Ba2PdS [Imma] by PBEsol → mean atomic volume 32.2 Å^3/atom
MgZn3S2Te2 [R3m] by PET-MAD-S 1.6 (machine-learned potential) → K_0 53 GPa
CuZnSi2O6 [P3m1] by r²SCAN → DOS within ~0.2 eV of E_F 0.167 states/eV per atom, spin polarization near the Fermi level -96.20 %, maximum spin magnetic moment on a single atom 0.656 Bohr magnetons
magnesium titanate (MgTiO3) [R32], R32 ordering, 12% unlike pairs by rigid-ion Morse (force field) → highest Γ-point phonon frequency of the simulation cell 808.8 1/cm, energy relative to the R-3 ordering with 25% unlike pairs 169.5 meV atom⁻¹
LiFeO3 [R-3] by LAK → maximum spin magnetic moment on a single atom 2.608 Bohr magnetons
TiReSe4 [P-3m1] by rev-vdW-DF2 → DOS within ~0.4 eV of E_F 0.671 states/eV per atom
ScInTe3 [Cmc21], -4.5% uniaxial strain along [100] by HSE06+D3 → calculated bandgap energy 0.90 eV
Ba3HfTi2O9 [Amm2] by r²SCAN → maximum first-shell bond length around hafnium 2.102 Å
PdNO2F6 [Cmmm] by SCAN → magnetization M 0.10 μB/atom
CaFeIrGe2 [I-4m2] by PBEsol → magnetization M 0.16 μB/atom
Ba4Ga3Si [Pmm2] by MACE-MPA-0 (machine-learned potential) → mean atomic volume 35.0 Å^3/atom
NbVN [P4/nmm] by BEEF-vdW (remark: doubtful) → C11 462.2 GPa
Y2ZnSb4 [P-4m2] by PET-MAD-S 1.6 (machine-learned potential) → C44 32.95 GPa, ν_H 0.276, polycrystalline longitudinal sound velocity 3.916 km/s, shear sound speed (polycrystalline) 2.180 km/s, Debye temperature Θ_D from the average sound velocity 242.8 K
In3Ga4P4As3 [R3m] by PBEsol → mean atomic volume 23.5 Å^3/atom
Mn2Pd3Ag4Au2 [C2/m], ferromagnetic (001) planes stacked antiferromagnetically by r²SCAN → mean atomic volume 16.2 Å^3/atom
Mo2Ir3Co3 [Pm] by PET-OMat-S (machine-learned potential) → formation energy -0.21 eV per atom
Ag2Li2TiS4 [I-42m] by HSE06 → calculated bandgap energy 2.94 eV
InGa3P3As [R3m] by HSE06 (remark: doubtful: it includes the strain energy of another functional's geometry) → formation energy -0.41 eV per atom
Cs2TlCl3 [Immm] by LDA (remark: doubtful: it includes the strain energy of another functional's geometry) → formation energy -1.72 eV per atom
PbMg4Se2Te3 [I-4m2] by r²SCAN → calculated density 4.282 g/cm^3, average nearest-neighbor distance 2.716 Å, a 4.480 Å, c-axis lattice parameter 32.66 Å, mean Mg-site bond distance (CN = 4) 2.698 Å
cesium hexafluoronickelate(IV) (Cs2NiF6) [Fm-3m] by vdW-DF → calculated lowest direct bandgap 1.671 eV
Bi4As2Se3 [P-3m1] by r2SCAN+D3(BJ) → harmonic mean of the directional hole effective masses 0.252 m0
CuCdAlS3 [Cm] by SevenNet-l3i5 (machine-learned potential) → K_0 64 GPa
XeC2O4F2 [C2/m], -4.5% biaxial strain in the (100) plane, other dimensions held by rVV10 (remark: without LO-TO splitting) → highest optical phonon frequency at Γ 2281 1/cm
LuCoGaO4 [Cm], at 12 GPa by HSE06 → electron effective mass m* 0.40 m0
Ge3SeTe2 [Pmmn] by PET-OMat-S (machine-learned potential) → formation energy -0.12 eV per atom
IrGe4 [P3121] by HSE06 → DOS within ~0.4 eV of E_F 0.161 states/eV per atom
L12 TiPd3 [Pm-3m], (111) in-plane biaxial strain of -3%, no out-of-plane cell relaxation by HSEsol → DOS within ~0.2 eV of E_F 0.231 states/eV per atom, Fermi-surface average of v_F 4.086 10⁵ m/s
ordered Mg0.25Cd0.75O [Cmmm], Cmmm ordered phase by r2SCAN0 → calculated bandgap energy 2.41 eV
BaCu3O4 [Cmmm], -0.75% [100] uniaxial strain by r²SCAN (remark: doubtful: the cells may be in different spin or electronic states, so their differences needn't come from the stated change) → b-axis length 11.03 Å, c-axis lattice parameter 3.965 Å, calculated density 5.438 g/cm^3, average nearest-neighbor distance 2.029 Å, shortest center-to-vertex distance in the Cu coordination polyhedron 1.911 Å, maximum first-shell bond length around copper 1.958 Å [expt.: BaCu3O4 (Cmmm): a = 5.54, b = 10.97, c = 3.94 Å (diffraction, on the paper's own axes)]
TiNi2Zn [P4/mmm] by r²SCAN → formation energy -0.35 eV per atom
Ta2W3C2N3 [P3m1] by r²SCAN → mean atomic volume 10.6 Å^3/atom